{"compound": "Rh2MnSi", "space_group": "Pnma", "method": "DFT-r2SCAN", "max. atomic moment [μB]": 3.89, "magnetization [T]": 0.00, "unsigned degree of spin polarisation at E_F [%]": 0.0, "lowest energy among non-FM spin configurations, referenced to FM [meV per magnetic atom]": -34}
{"compound": "Sr2CuFeO3Se", "space_group": "P4/nmm", "method": "DFT-r2SCAN", "max. atomic moment [μB]": 3.61, "magnetization [T]": 0.00, "lowest energy among non-FM spin configurations, referenced to FM [meV per magnetic atom]": -245, "observed": "ordered moment 4.07 μB (for Fe, 1.5 K, neutron powder diffraction)"}
{"compound": "spinel ZnSc2S4", "method": "HSEsol", "computed E_g^dir [eV]": 1.43, "ρ_calc [g cm⁻³]": 3.34, "energy above the convex hull of competing phases [meV/atom]": 2, "observed": "band gap 2.07 eV (powder, diffuse reflectance)"}
{"compound": "NiFeN", "space_group": "P4/mmm", "method": "DFT-r2SCAN", "rigidity modulus [GPa]": 93, "elastic modulus [GPa]": 241}
{"compound": "In2AlClF4", "space_group": "P4/mmm", "method": "r2SCAN+rVV10", "net magnetic moment μ [Bohr magnetons per atom]": 0.00}
{"compound": "GaCl3", "space_group": "C2/m", "method": "r2SCAN+D4", "net magnetic moment μ [Bohr magnetons per atom]": 0.00}
{"compound": "CsNa5P2", "space_group": "Immm", "method": "LAK", "ρ_calc [g cm⁻³]": 2.10, "energy above the convex hull of competing phases [meV/atom]": 16}
{"compound": "α-NaFeO2-type KErSe2", "method": "DFT-PBE", "remark": "4f levels left out", "computed band gap E_g [eV]": 1.98}
{"compound": "Zr2ZnB2", "space_group": "P63/mmc", "method": "DFT-r2SCAN", "cell volume per atom [Å³/atom]": 14.1}
{"compound": "Mn3Ni4As3", "space_group": "I-4m2", "method": "DFT-r2SCAN", "net magnetic moment μ [Bohr magnetons per atom]": 1.22}
{"compound": "KNiCoF6", "space_group": "P4/nmm", "method": "r2SCAN+U", "cell volume per atom [Å³/atom]": 13.5}
{"compound": "LiMnCrF6", "space_group": "P-421m", "method": "r2SCAN+U", "enthalpy of formation [eV/atom]": -3.04}
{"compound": "BOF", "space_group": "Amm2", "method": "r2SCAN+rVV10", "cell volume per atom [Å³/atom]": 10.3}
{"compound": "Sr2ZnGe2O7 melilite", "method": "DFT-r2SCAN", "net magnetic moment μ [Bohr magnetons per atom]": 0.00}
{"compound": "KBa2Nb3O10", "space_group": "Amm2", "method": "DFT-r2SCAN", "cell volume per atom [Å³/atom]": 14.4}
{"compound": "Ti4VS5", "space_group": "P-6m2", "method": "DFT-r2SCAN", "net magnetic moment μ [Bohr magnetons per atom]": 0.00}
{"compound": "CaTiN2", "space_group": "P4/nmm", "method": "DFT-HSE06", "net magnetic moment μ [Bohr magnetons per atom]": 0.00}
{"compound": "Rb3YCl6", "space_group": "Fm-3m", "method": "DFT-HSE06", "computed E_g^dir [eV]": 6.01}
{"compound": "Li4Ca3Si2N6", "space_group": "C2/m", "method": "DFT-r2SCAN", "enthalpy of formation [eV/atom]": -1.15}
{"compound": "PdPt2S6", "space_group": "P-31m", "method": "r2SCAN+rVV10", "enthalpy of formation [eV/atom]": -0.38}
{"compound": "CrGeSbO6", "space_group": "P42nm", "method": "PBEsol+DMFT at 600 K", "magnetic-ion contribution to the states at the poorer edge of that gap [%]": 46}
{"compound": "LuHfNbO6", "space_group": "C2/c", "method": "r2SCANh", "enthalpy of formation [eV/atom]": -3.55}
{"compound": "orthorhombic perovskite NaTaO3", "space_group": "Pnma", "method": "DFT-r2SCAN", "enthalpy of formation [eV/atom]": -2.90, "observed": "formation enthalpy -1378 kJ/mol (orthorhombic perovskite, powder, 298 K, oxide melt solution calorimetry with thermochemical cycle)"}
{"compound": "Cu3ZnAsO8", "space_group": "R3m", "method": "DFT-r2SCAN", "enthalpy of formation [eV/atom]": -0.93}
{"compound": "Tl2Cu2HfTe4", "space_group": "C222", "method": "r2SCAN+rVV10", "net magnetic moment μ [Bohr magnetons per atom]": 0.00}
{"compound": "ZnSi4C3N2", "space_group": "Cmc21", "method": "DFT-r2SCAN", "net magnetic moment μ [Bohr magnetons per atom]": 0.00}
{"compound": "LuMnRhPd", "space_group": "F-43m", "method": "DFT-r2SCAN", "enthalpy of formation [eV/atom]": -0.72}
{"compound": "CoNiBe2", "space_group": "R-3m", "method": "DFT-r2SCAN", "cell volume per atom [Å³/atom]": 8.5}
{"compound": "LiAuAl2", "space_group": "Fm-3m", "method": "DFT-r2SCAN", "ρ_calc [g cm⁻³]": 7.19, "cohesive energy E_c [eV/atom]": 3.43, "density of states at the Fermi level [per eV per atom]": 0.17}
{"compound": "Ruddlesden–Popper Sr3V2O7", "method": "DFT-PBE", "net magnetic moment μ [Bohr magnetons per atom]": 0.00}
{"compound": "Zn2Al2S5", "space_group": "R-3m", "method": "r2SCAN+rVV10", "enthalpy of formation [eV/atom]": -1.01}
{"compound": "RhBiSb", "space_group": "P21/c", "method": "DFT-r2SCAN", "bulk modulus K [GPa]": 102}